Formula, Symmetry, System, Functional, Remark, Result, experimental value
Cs3ZnVSe5, C2/m, -, r²SCAN+rVV10, -, formation energy per atom -1.20 eV atom⁻¹, -
RuGd3O7, "Cmcm, No. 63", -, r²SCAN+rVV10, -, average volume per atom 12.9 Å3/atom, volume 13.11 Å³/atom (diffraction)
SiTe2, "Fdd2, No. 43", (1 3 1)-oriented surface, r²SCAN+rVV10, perhaps lowered by a distortion, γ_surf 0.36 J/m2, -
cubic Dy2O3, -, -, SCAN, -, average volume per atom 14.7 Å3/atom, volume 15.01 Å³/atom (diffraction)
CdNiLa4, "F-43m, No. 216", "(5 1 1)-oriented surface, spin-restricted", r²SCAN, -, γ_surf 0.89 J/m2, -
GaZn23Ni34NaGe5, "Cmmm, No. 65", (0 0 1)-oriented surface, RPBE, -, ΔE_ads of undissociated CO2 at the RPBE level -0.83 eV, -
Pb4La4Th5O20, Cmcm, -, r²SCAN, -, area-weighted mean surface energy from the Wulff construction 0.45 J/m2; largest {hkl} Wulff area fraction 72 %; ECS flatness 1.05; equilibrium crystal shape (ECS) elongation 2.19; sphericity of the equilibrium crystal shape 0.81; formation energy of a 5-nanometer particle -3.161 eV atom⁻¹, -
Mg4CsP3, "P4/mmm, No. 123", -, r²SCAN, -, mass density 2.66 g/cm^3; cohesive energy of the solid 3.02 eV atom⁻¹, -
zinc-blende RuC, -, face: (1 1 0), r²SCAN+rVV10, -, surface energy of the most stable (110) termination 2.69 J/m2; WF of the (110) termination with the lowest surface energy 4.69 eV, -
NiPm4O7, "C2/m, No. 12", -, HSE06, 4f levels left out, calculated band gap 2.88 eV, -
Ta3Sc6C8Br, "P-3m1, No. 164", face: (0 1 6), r²SCAN, -, largest {hkl} Wulff area fraction 69 %; equilibrium crystal shape (ECS) elongation 1; sphericity of the equilibrium crystal shape 0.58; formation energy of a 5-nanometer particle -0.768 eV atom⁻¹; contribution of {016} to the surface area of the equilibrium crystal shape (ECS) 31 %, -
protoenstatite (MgSiO3), -, -, HSE06, -, average volume per atom 10.8 Å3/atom, "volume 10.76 Å³/atom (298 K, diffraction)"